PBE0@PBE predicts that the MgZnSe2(11-20) surface (space group P3m1, trigonal) (6.1 Å thin film) has a calculated VBM–CBM gap of 4.20 eV. r2SCAN+rVV10 predicts that a two-dimensional (2D) nanosheet of rhombohedral bismuth(III) iodide (layer count 1) has a calculated VBM–CBM gap of 2.89 eV. As measured, BiI3 (6-layer polytype, R-3) has a band gap of 2.8 eV (film, 1 layer, scanning tunnelling spectroscopy). WC gives the β-trisilicon tetranitride(0001) surface (space group P6_3/m, hexagonal) (4.4 Å thin film) a calculated VBM–CBM gap of 1.16 eV. Experimentally, bulk Si3N4 (amorphous) has a band gap of 5.0 eV (298 K). HSE06@PBE predicts that InGa3Se4 (space group P2_1/m, monoclinic) has a calculated VBM–CBM gap of 1.47 eV.